DFT results

compound; space group; case; theory; remark; result; observed
BaLi2PSb; #107; -; PET-OMat-S (machine-learned potential); -; lowest optical phonon at the zone centre (negative if imaginary) 87.46 cm⁻¹; -
pyrochlore Hf2La2O7; -; -; DFT (r2SCAN); -; static dielectric constant 26.9; Hf2La2O7 (pyrochlore, Fd-3m): static permittivity = 22 (298 K, approximate, 25 nm epitaxial film on Si(001), high frequency, C-V accumulation capacitance)
MnPd5; #65; -; SevenNet-l3i5 (machine-learned potential); -; bulk modulus 135 GPa; -
Cd3LiO4Tl; #8; using the CsLiCd3O4 cell parameters; MACE-MPA-0 (machine-learned potential); -; lowest optical phonon at the zone centre (negative if imaginary) -33.07 cm⁻¹; -
Ba2HfS2Se2; #139; -; DFT (r2SCAN); -; lowest optical phonon at the zone centre (negative if imaginary) 59.85 cm⁻¹; -
F6IrSn; #148; using the PbIrF6 cell parameters; DFT (PBEsol); -; "density of states within about 0.2 eV of the Fermi level 0.853 states/eV per atom; largest spin moment on one atom 0.500 μB"; -
open-framework Si (Si24); -; biaxial ε_∥ = -1%, (010) plane; DFT (LDA); -; volume 20.9 Å³/atom; unstrained Si (Fd-3m): volume = 20.02 Å³/atom (298 K, diffraction)
Si2S3; R-3m; on the lattice of Ge2S3; r2SCAN+rVV10; -; lowest optical phonon at the zone centre (negative if imaginary) 108.3 cm⁻¹; -
CaPbSnTe3; #44; -; DFT (LDA); doubtful; "mean electronic relative permittivity 19.00; long-wavelength refractive index (mean over directions) 4.359"; -
I6Rb3Y; #148; -; AM05; -; calculated smallest direct gap 3.525 eV; -
As2Ga6P3Sb; #8; -; DFT (LDA); -; volume 21.8 Å³/atom; -
PdTi2W; #71; -; DFT (LDA); -; density of states within about 0.4 eV of the Fermi level 0.604 states/eV per atom; -